SrPb2O2Br2 (space group C2/m), on the lattice of SrPb2O2Cl2
functional: rVV10
remark: without LO-TO splitting
ω_max(Γ): 408 cm⁻¹

Al₅As₃Bi₂ (space group No. 160), at the lattice parameters of Al₅As₃Sb₂
functional: GGA-PBEsol
remark: without LO-TO splitting
ω_max(Γ): 365 cm⁻¹

Pt₃Cd₂Cu (space group No. 164)
functional: GGA-PBEsol
remark: without LO-TO splitting
ω_max(Γ): 241 cm⁻¹

zinc blende InSb, +2% strain along [110], no Poisson relaxation
functional: r2SCAN meta-GGA
remark: without LO-TO splitting
ω_max(Γ): 171 cm⁻¹
lab value: unstrained InSb (zinc blende, F-43m): highest zone-centre phonon = 180 cm⁻¹ (Raman spectroscopy)

K₂H₂Te (space group No. 15)
functional: DFT-LDA
remark: without LO-TO splitting
ω_max(Γ): 4095 cm⁻¹

ilmenite-type MnNiO₃
functional: HSE06 hybrid DFT
remark: without LO-TO splitting
ω_max(Γ): 698 cm⁻¹

InGaPBi (space group No. 9)
functional: r2SCAN meta-GGA
remark: without LO-TO splitting
ω_max(Γ): 338 cm⁻¹

CuAlGaS₃Br (space group No. 8), strained +1.5% in shear between [001] and [010]
functional: r2SCAN meta-GGA
remark: without LO-TO splitting
ω_max(Γ): 456 cm⁻¹

Pb₃Sn₂S₃Se₂ (space group No. 160), under 2 GPa pressure
functional: r2SCAN meta-GGA
remark: without LO-TO splitting
ω_max(Γ): 238 cm⁻¹

SrZn₂GaSi (space group No. 107)
functional: PET-OMat-S (machine-learned potential)
remark: without LO-TO splitting
ω_max(Γ): 293 cm⁻¹

InHBr₂ (space group No. 194)
functional: rVV10
remark: without LO-TO splitting
ω_max(Γ): 868 cm⁻¹

WRuCoCu (space group Pmmm)
functional: HSE06 hybrid DFT
remark: without LO-TO splitting
ω_max(Γ): 280 cm⁻¹